* Hf4 Mg1 S8 [F4̄3m, #216]: r2SCAN+rVV10 shear modulus 26 GPa, Young modulus 68 GPa
* La2YMg2 [I4/mmm]: DFT (PBEsol) theoretical density 4.70 g/cm^3, decomposition energy ΔEd (compound minus competing phases) 18 meV atom⁻¹, total density of states (TDOS) at EF 1.18 per eV per atom
* tin(IV) sulfide (SnS₂) [Fd3̄m, #227]: HSE06, on the structure from r2SCAN+rVV10 ion-clamped dielectric constant from the HSE06 hybrid functional 6.27 [experiment: SnS2 (P-3m1): electronic permittivity = 7.6 (in the basal plane)]
* Lu5Zr3Co16 [P3m1], (10-11) surface: r2SCAN meta-GGA surface energy per unit area 2.02 J/m2
* (PH₄)Cl·3HF [P1, #1]: HSE06 hybrid DFT theoretical minimum direct band gap 6.25 eV
* inverse spinel magnesium orthostannate [Imma, #74]: r2SCAN meta-GGA theoretical density 4.76 g/cm^3, decomposition energy ΔEd (compound minus competing phases) 10 meV atom⁻¹, E_coh 5.08 eV/atom [experiment: Mg2SnO4 (Fd-3m): density = 4.74 g/cm³]
* Mn1 Na1 Te2 [P3̄m1, #164]: r2SCAN meta-GGA shear modulus 14 GPa, Young modulus 37 GPa
* As2 Mg9 Mn1 O16 [R3̄m, #166]: r2SCAN+U+rVV10 magnetic moment per atom 0.00 μ_B/atom
* F10 Mn3 O2 Rb4 Zr1 [P4/mmm, #123]: r2SCAN+rVV10 site magnetic moment (max.) 4.19 μB, spontaneous magnetization 0.00 T, E(lowest non-FM order) − E(FM) -46 meV per magnetic atom
* Br1 Cl1 Cs1 In1 O4 W1 [C2/m, #12]: HSE06 hybrid DFT volume per atom 24.4 A^3/atom
* BaNd3CuTe4 [R3m]: r2SCAN meta-GGA compression modulus 51 GPa
* SnSb2 [P-3m1]: r2SCAN+rVV10, from the Fermi surface average plasma frequency 9.94 eV
* Al3 Ge1 N5 Zn1 [P222₁, #17]: r2SCAN meta-GGA shear modulus 120 GPa, Young modulus 300 GPa
* nitrogen(III) fluoride (NF₃) [P6₃mc, #186]: BSE on r2SCAN F K-edge linear dichroism 2.84 Mb, BSE depth of the lowest-energy F K-edge XAS peak below the CBM 8.5 eV
* NiAlSi [F-43m]: r2SCAN meta-GGA reflectance difference between polarizations at 633 nm 0 points, mean imaginary relative permittivity ε″ due to interband transitions in the 800–2500 nm range 6.8, spectrally averaged (700–1350 nm) volume-normalised absorption of a small nanosphere in water 4.7 μm² per μm³, spectrally averaged (400–700 nm) volume-normalised absorption of a small nanosphere in water 20.0 μm² per μm³
* BaZrS3 [P63/mmc], (10-13) surface: r2SCAN+U (remark: perhaps lowered by a distortion) surface energy per unit area 0.63 J/m2